With r2SCAN50, we obtain for Cd2ZnO3 in #9 a mean atomic volume of 14.2 A^3/atom. Calculations on ZnCd4S2Se3 in Imm2 with PET-OMat-S (machine-learned potential) yield a bulk modulus K of 50 GPa. With PBEsol, we obtain for CaZnTeO5 in #15 a hole effective mass (harmonic mean over directions) of 1.912 m0. With PBEsol, we obtain for beta-TaNO (-2% biaxial strain parallel to (001)) a total energy per atom referenced to zero strain of 15.31 meV per atom and an avg. in-plane stress (+ = tension) of -11.87 GPa. Calculations on Na2AlGaSe4 in I-4 with PBEsol yield a conduction-band effective mass of 0.21 m0. With MACE-MPA-0 (machine-learned potential), we obtain for Mo6AgNi in #200 a mean atomic volume of 15.4 A^3/atom. With r2SCAN+rVV10, we obtain for NbNi4 in #87 a mean atomic volume of 11.6 A^3/atom. Calculations on Pd6AgAu3Sn2 in #8 with r2SCAN yield a density of states within about 0.4 eV of the Fermi energy of 0.300 states/eV per atom. With MACE-MPA-0 (machine-learned potential), we obtain for Ca8Pd3Au in #89 a heat of formation of -0.55 eV/atom. With r2SCAN, we obtain for zircon-type hafnium silicate (at p = 10 GPa) a mean atomic volume of 10.3 A^3/atom. When HfSiO4 (I41/amd) at ambient pressure is measured, the volume is 10.73 Å³/atom (diffraction). Calculations on BaSrCa2O4 in Cmmm with rigid-ion Morse (force field) yield a mean atomic volume of 16.3 A^3/atom. With PBEsol+DMFT, we obtain for Nb2ZnC in #194 (+1% biaxial strain parallel to (10-10)) a maximum long-time d-shell magnetic moment in the paramagnetic phase of 0.067 μ_B, a largest instantaneous d-shell magnetic moment of 1.708 μ_B and a quasi-particle mass in units of the bare band mass of 1.089. Calculations on MgBePb2P4 in I-4 with PET-OMAD-S (machine-learned potential) yield an elastic constant C44 of 36.60 GPa, a Poisson's ratio (Voigt–Reuss–Hill average) of 0.302, a polycrystalline longitudinal sound velocity of 4.316 km/s, a vt (polycrystal) of 2.299 km/s and a Debye characteristic temperature from elastic data of 268.2 K. Calculations on Ca2SnI6 in C2/m with MS2 (remark: doubtful: it includes the strain energy of another functional's geometry) yield a heat of formation of -1.42 eV/atom. Calculations on Cu3Al5 in #10 with r2SCAN yield a ρ_calc of 4.830 g/cc, a mean nearest-neighbor separation of 2.558 Å, an a of 6.289 Å, a b of 2.857 Å, a unit cell dimension c of 6.573 Å and a conventional unit cell angle β of 108.7 degrees. With PBEsol, we obtain for LaAuMn2 in #160 (remark: not the ground state) a net magnetic moment μ of 1.63 μB per atom.